How well do first-principles methods describe C5H5N3OS (P21/c)?

Volume. Calculations give 10.85 Å³/atom with r²SCAN+rVV10. In the lab it is 11.65 Å³/atom (298 K, diffraction).